{"compound": "MgZr₃C", "space_group": "Pm3̄m", "method": "DFT-LDA", "bulk elastic modulus [GPa]": 133}
{"compound": "In₂SnGeSe₄", "space_group": "P2/m", "method": "MACE-MPA-0 (machine-learned potential)", "bulk elastic modulus [GPa]": 48}
{"compound": "Sr₂HgAs₂", "space_group": "Cmc2₁", "method": "DFT (PBEsol)", "bulk elastic modulus [GPa]": 43}
{"compound": "W3SiGe5", "space_group": "C2", "method": "DFT (PBEsol)", "bulk elastic modulus [GPa]": 195}
{"compound": "FeCo3Ga4", "space_group": "P4/mmm", "method": "MACE-MPA-0 (machine-learned potential)", "bulk elastic modulus [GPa]": 158}
{"compound": "VNb", "space_group": "P4/nmm", "method": "DFT (PBEsol)", "bulk elastic modulus [GPa]": 185, "observed": "VNb (alloy, Im-3m): bulk modulus 153.8 GPa (from elastic constants measured by in-situ neutron diffraction)"}
{"compound": "MgHf₂B₆", "space_group": "P6/mmm", "method": "hybrid DFT (HSE06)", "bulk elastic modulus [GPa]": 224}
{"compound": "Sr2Pt3Ge", "space_group": "R-3m", "method": "MACE-MPA-0 (machine-learned potential)", "bulk elastic modulus [GPa]": 94}